| Compound | Symmetry | System | observed | Functional | Remark | Average volume per atom [Å³ per atom] |
|---|---|---|---|---|---|---|
| Pt5Ni3Ge2Si6 | Pm | -1.2% uniaxial strain along [100] | - | PET-OMat-S (machine-learned potential) | - | 14 |
| GeSi3C4 | Pmm2, No. 25 | - | - | PET-MAD-S 1.6 (machine-learned potential) | - | 11 |
| spinel cobaltosic oxide | - | - | volume 9.43 Å³/atom (296 K, diffraction) | DFT (PBE) | doubtful | 9 |
| PtNi3Si4 | R3 | -4.5% biaxial strain in the (0001) plane | - | DFT (PBEsol) | - | 12 |
| hafnium zirconate | Pmmn, No. 59 | - | - | rev-vdW-DF2 | - | 11 |
| Ge5C3 | P3m1, No. 156 | under 8 GPa | - | DFT (PBEsol) | - | 14 |
| MgZnPI | P3m1, No. 156 | under 8 GPa | - | PET-OMAD-S (machine-learned potential) | - | 23 |
| titanium monosulphide | Fm-3m, No. 225 | - | TiS (R-3m): volume 14.86 Å³/atom (diffraction) | SevenNet-0 (machine-learned potential) | - | 15 |
| Zr2HfSiO8 | Cmmm, No. 65 | - | - | MACE-MPA-0 (machine-learned potential) | - | 12 |
| Sn3GeTe8 | P2/m, No. 10 | - | - | PBE+D3(BJ) | - | 29 |
| GeSb2Se2Te2 | R3m, No. 160 | - | - | DFT (LDA) | - | 27 |
| Ge3Si | P3m1, No. 156 | ε_biax = +2.4% in the (0001) plane | - | DFT (r2SCAN) | - | 23 |
| aluminum indium phosphide Al3InP4 | P-43m, No. 215 | P-42m configuration | - | DFT (PBE) | - | 22 |
| hafnium tin selenide HfSnSe4 | C2/m, No. 12 | ε_biax = +3.6% in the (100) plane | - | PET-OMat-S+D3(BJ) (machine-learned potential) | - | 26 |
| gallium monoarsenide | - | ε_biax = +0.75% in the (001) plane | unstrained GaAs (F-43m): volume 22.59 Å³/atom (diffraction) | RPBE | - | 25 |
| Fe2PtNi intermetallic | P4mm, No. 99 | uniaxial [001] strain of +3% | - | MACE-MPA-0 (machine-learned potential) | - | 13 |
| TaBGe2 | P3m1, No. 156 | - | - | DFT (r2SCAN) | - | 17 |
| Sn5S2Se8 | P-3m1, No. 164 | - | - | PBE+D3(BJ) | doubtful | 25 |
| YAgOSe | R3m, No. 160 | - | - | DFT (PBE) | - | 19 |
| RuRh intermetallic | R-3m, No. 166 | ε_biax = -0.75% in the (11-20) plane | - | PET-OMat-S (machine-learned potential) | - | 14 |
| Er6Ni2Ga | Immm | - | - | DFT (PBE) | - | 24 |
| WMoN2 | P-3m1 | -1% biaxial strain in the (0001) plane | - | DFT (PBE) | - | 10 |
| Pb2SbNbO6 | Pmm2 | - | - | DFT (PBEsol) | - | 16 |
| AsTe | Fm-3m, No. 225 | ε_biax = -1% in the (111) plane | - | DFT (PBE) | - | 26 |